1. LiCd2AlSe4 in I-4, pressurized to 8 GPa: r2SCAN+D4 calculated band gap Eg 2.64 eV
2. silicon monophosphide in R-3m, ε_biax = +2% in the (0001) plane, all other strains zero: HSE06+D3(BJ) calculated minimum vertical band gap 2.340 eV [lab value: unstrained SiP (Cmc21): band gap 1.71 eV]
3. AlB2-type VB2 in P6/mmm: DFT (r2SCAN) intrinsic resistivity at 300 K 8.0 micro-ohm cm [lab value: resistivity 41 μΩ cm (295 K)]
4. TiTaSi3C5 in P3m1: DFT (r2SCAN) ΔHf -0.14 eV/atom
5. NaSr2Nb3O10 in P4/mmm: SevenNet-l3i5 (machine-learned potential) ΔHf -2.66 eV/atom
6. 1T-SnSe2 in P-3m1, -1.5% biaxial strain in the (0001) plane: r2SCAN+rVV10 strain energy per atom 5.199 meV per atom, half-trace of the in-plane stress tensor (compression negative) -2.119 GPa
7. YZrLi2 in Fm-3m: DFT (r2SCAN) atomic volume 22.3 Å3/atom
8. In4PAsSb2 in R3m: MACE-MPA-0+D3(BJ) (machine-learned potential) arithmetic mean of the Voigt and Reuss shear moduli 17.69 GPa, Young's modulus E in the Hill approximation 47.53 GPa, C11 80.88 GPa, C12 38.86 GPa, C13 32.91 GPa, C33 84.86 GPa
9. Gd2S3-type scandium sesquioxide in Pnma: DFT (r2SCAN) one-third of the trace of the high-frequency dielectric tensor 5.148, n_avg (long-wavelength limit, mean over directions) 2.269 [lab value: Sc2O3 (Ia-3): electronic permittivity 4 (from n squared); Sc2O3 (cubic, Ia-3): refractive index 1.964]
10. Ca2Co2Ge2C in C2/m: DFT (PBEsol) atomic volume 16.0 Å3/atom
11. Ca4N2HCl in R-3m: hybrid DFT (HSE06) calculated minimum vertical band gap 3.231 eV
12. V4Pt in C2/m: DFT (PBEsol) (remark: without LO-TO splitting) highest-frequency Γ mode without LO–TO splitting 288 cm⁻¹
13. Pd2CuGa in P4/mmm: DFT (PBEsol) density of electronic states g(E) within roughly 0.2 eV on either side of the Fermi level 0.181 states/eV per atom, average electron speed at the Fermi level 6.134 10⁵ m/s, arithmetic mean of the Voigt and Reuss shear moduli 71.08 GPa, Young's modulus E in the Hill approximation 188.5 GPa, C11 261.2 GPa, C12 130.1 GPa
14. yttrium selenide fluoride in P4/nmm: hybrid DFT (HSE06) effective mass of electrons 0.65 m₀
15. TiAu5 in Cmmm: vdW-DF-C09 calculated band gap Eg 0.00 eV
16. indium orthoniobate in P2/c, pressurized to 2 GPa: hybrid DFT (HSE06) lowest zone-center optical phonon frequency (negative if imaginary) 121.3 cm⁻¹
17. Ga3BP3As in Amm2: HSE12s+SOC calculated band gap Eg 1.47 eV
18. ordered Al0.5In0.5N in P-4m2, +3% strain applied along the [100] axis: DFT (r2SCAN) (remark: without LO-TO splitting) highest-frequency Γ mode without LO–TO splitting 628 cm⁻¹
19. CrB-type vanadium monoboride in Cmcm: DFT (PBEsol) lowest zone-center optical phonon frequency (negative if imaginary) 291.6 cm⁻¹
20. ordered Si0.75Ge0.25O2 in P2: DFT (PBEsol) maximum zone-centre vibrational frequency of the computational cell 872.3 cm⁻¹, formation energy referenced to the Pbcn phases of GeO2 and SiO2 12.77 meV per atom
21. Nb2Pd3Pt3 in C222: BEEF-vdW density of electronic states g(E) within roughly 0.4 eV on either side of the Fermi level 0.564 states/eV per atom, formation energy referenced to the I4/mmm phases of NbPd3 and NbPt3 -15.21 meV per atom
22. K2TeBr4I2 in I4/m: hybrid DFT (HSE06) (remark: without LO-TO splitting) highest-frequency Γ mode without LO–TO splitting 177 cm⁻¹
23. barium fluosilicate in R-3m, +3% strain applied along the [0001] axis: hybrid DFT (HSE06) calculated band gap Eg 9.86 eV
24. IrNiGeSi in Pmn21: DFT (LDA) (remark: doubtful: it includes the strain energy of another functional's geometry) ΔHf -0.53 eV/atom
25. ZnSn in P-6m2: rMS-RPBEl density of electronic states g(E) within roughly 0.2 eV on either side of the Fermi level 0.396 states/eV per atom, average electron speed at the Fermi level 14.33 10⁵ m/s
26. B2 PdCu in Pm-3m, -1.5% (111) biaxial strain: HISS calculated band gap Eg 0.00 eV [lab value: unstrained PdCu (Pm-3m): band gap 0 eV (metallic, no gap)]
27. VWCN in Amm2, cell parameters taken from NbWCN: hybrid DFT (HSE06) calculated band gap Eg 0.00 eV
28. ZrSnO4 in Cmmm, pressurized to 4 GPa: DFT (LDA) atomic volume 11.9 Å3/atom
29. PbCdSn2Se4 in C2/m: DFT (r2SCAN) average distance from the Se site to its 6 nearest neighbors 3.002 angstrom
30. Ag2GeTe3 in Cmc2_1: r2SCAN+SOC ΔHf -0.08 eV/atom
31. ordered FeSi0.5Ge0.5 in P4/mmm: hybrid DFT (HSE06) density of electronic states g(E) within roughly 0.4 eV on either side of the Fermi level 0.089 states/eV per atom, maximum zone-centre vibrational frequency of the computational cell 373.2 cm⁻¹, formation energy referenced to the Pm-3m phases of FeSi and FeGe 43.82 meV per atom
32. Sn3P4 in P-43m: PET-OMat-S (machine-learned potential) longitudinal sound velocity vl (polycrystalline) 4.140 km s⁻¹, transverse wave speed cT in a polycrystalline solid 2.483 km s⁻¹, elastic-constant Debye temperature TD 276.8 K